Calculated properties

CuAl2 (space group #164) / DFT-PBEsol (remark: without LO-TO splitting) / highest Γ-point phonon frequency 348 cm-1
La3AlB (space group #221) / PET-OMat-S (machine-learned potential) (remark: without LO-TO splitting) / highest Γ-point phonon frequency 178 cm-1
TiCu (space group #194) / EAM (force field) (remark: doubtful: it relaxed to a cell whose proportions differ from the given one's by over 8%; without LO-TO splitting) / highest Γ-point phonon frequency 284 cm-1
Cd2HfZrO6 (space group #225) / DFT-PBE (remark: without LO-TO splitting) / highest Γ-point phonon frequency 870 cm-1
Ge2ZrNbO6 (space group #25) / MACE-MPA-0 (machine-learned potential) (remark: without LO-TO splitting) / highest Γ-point phonon frequency 757 cm-1
Pb2AlNbO6 (space group P4/mmm) / MACE-MPA-0 (machine-learned potential) (remark: without LO-TO splitting) / highest Γ-point phonon frequency 655 cm-1
NiAl (space group R-3m), -0.8% biaxial strain in the (0001) plane / DFT (LDA) (remark: without LO-TO splitting) / highest Γ-point phonon frequency 374 cm-1
GeSe, 2D form, both in-plane lattice constants changed by -1.5% / DFT-PBE (remark: without LO-TO splitting) / highest Γ-point phonon frequency 222 cm-1
ScLuO3 (space group #155) / DFT-PBE (remark: without LO-TO splitting) / highest Γ-point phonon frequency 602 cm-1
HfZr2O6 (space group #5), cell parameters taken from HfTi2O6 / DFT-PBEsol (remark: without LO-TO splitting) / highest Γ-point phonon frequency 905 cm-1
hexagonal HfB2, under uniaxial strain of +1.5% in the [0001] direction / DFT-PBE (remark: without LO-TO splitting) / highest Γ-point phonon frequency 816 cm-1
Cd2HgS2Se (space group P3m1) / MACE-MPA-0 (machine-learned potential) (remark: without LO-TO splitting) / highest Γ-point phonon frequency 261 cm-1
eitelite Na2MgC2O6, pressurized to 2.5 GPa / DFT-PBE (remark: without LO-TO splitting) / highest Γ-point phonon frequency 1420 cm-1
InAl2BP4 (space group #156) / DFT-PBEsol (remark: without LO-TO splitting) / highest Γ-point phonon frequency 676 cm-1
WSe2, 2D form, both in-plane lattice constants changed by +4% / optB86b-vdW (remark: without LO-TO splitting) / highest Γ-point phonon frequency 289 cm-1
ScBSb2 (space group #156) / DFT (LDA) (remark: without LO-TO splitting) / highest Γ-point phonon frequency 571 cm-1
Si2CGe (space group #115) / DFT-PBE (remark: without LO-TO splitting) / highest Γ-point phonon frequency 608 cm-1
PbCdI4 (space group #166) / DFT (LDA) (remark: without LO-TO splitting) / highest Γ-point phonon frequency 144 cm-1
Hg5Se2Te3 (space group #160) / Stillinger-Weber (force field) (remark: without LO-TO splitting) / highest Γ-point phonon frequency 205 cm-1
IrNiSi4 (space group R-3m) / MACE-MPA-0 (machine-learned potential) (remark: without LO-TO splitting) / highest Γ-point phonon frequency 348 cm-1
WTiO4 (space group #65) / PET-OMAD-S (machine-learned potential) (remark: without LO-TO splitting) / highest Γ-point phonon frequency 696 cm-1
δ′-NbN (space group #194) / PET-OMAD-S (machine-learned potential) (remark: without LO-TO splitting) / highest Γ-point phonon frequency 658 cm-1
HgPbSSe (space group #25) / DFT (r2SCAN) (remark: without LO-TO splitting) / highest Γ-point phonon frequency 211 cm-1
Ge9Si (space group #119), strained +3.6% in shear between [001] and [100] / DFT-PBEsol (remark: without LO-TO splitting) / highest Γ-point phonon frequency 391 cm-1
O3-LiCoO2, biaxially strained by +3% in the (0001) plane / DFT (r2SCAN) (remark: without LO-TO splitting) / highest Γ-point phonon frequency 584 cm-1 [measured: unstrained LiCoO2 (rhombohedral layered, R-3m): highest zone-centre phonon 595 cm⁻¹ (Raman spectroscopy)]
cubic InN / WC (remark: without LO-TO splitting) / highest Γ-point phonon frequency 445 cm-1 [measured: InN (F-43m): highest zone-centre phonon 457 cm⁻¹ (film, Raman scattering)]
rock-salt SrSe (space group #225) / rSCAN (remark: without LO-TO splitting) / highest Γ-point phonon frequency 137 cm-1 [measured: zone-centre TO phonon 141 cm⁻¹]
Mn3Ni (space group #221) / PET-OMat-S (machine-learned potential) (remark: without LO-TO splitting) / highest Γ-point phonon frequency 257 cm-1
PbSi2N4 (space group #9) / GFN1-xTB (tight binding) (remark: without LO-TO splitting) / highest Γ-point phonon frequency 929 cm-1
EuTe (space group #225) / MACE-MPA-0 (machine-learned potential) (remark: without LO-TO splitting) / highest Γ-point phonon frequency 108 cm-1 [measured: EuTe (Fm-3m): highest zone-centre phonon 110 cm⁻¹ (at 5 K, by far-infrared transmission, on a film)]
Na4BaS2Cl2 (space group #123) / DFT-PBEsol (remark: without LO-TO splitting) / highest Γ-point phonon frequency 321 cm-1
CuBiPI (space group R3m) / DFT-PBEsol (remark: without LO-TO splitting) / highest Γ-point phonon frequency 271 cm-1